First-principles data

When ordered In$_{0.75}$Ga$_{0.25}$Sb$_{0.25}$As$_{0.75}$ [Amm2, #38] is calculated with r²SCAN+rVV10, the E$_f$ is -0.32 eV per atom.
When copper(I) tetracyanoborate [P$\bar{4}$3m, #215] is calculated with PBEsol+DMFT, the largest lasting magnetic moment of any d shell in the paramagnetic regime is 0.000 μ_B and the max. instantaneous d moment is 0.348 μ_B.
In the lab, unstrained Nb2O5 (B, C2/c) shows a refractive index of 2.64 (at 632.8 nm). When R-niobium(V) oxide (under +5.4% shear between [010] and [001]) is calculated with r2SCAN meta-GGA, the lowest optical phonon frequency at Γ (imaginary shown as negative) is 124.9 cm⁻¹, the average high-frequency dielectric constant is 4.717 and the orientationally averaged refractive index in the long-wavelength limit is 2.172.
Experiment gives unstrained VIr3 (Pm-3m) a volume of 13.83 Å³/atom (diffraction). When VIr3 [Pm-3m] (+1.5% uniaxial strain along [001]) is calculated with SevenNet-l3i5 (machine-learned potential), the average volume per atom is 14.2 Å³/atom.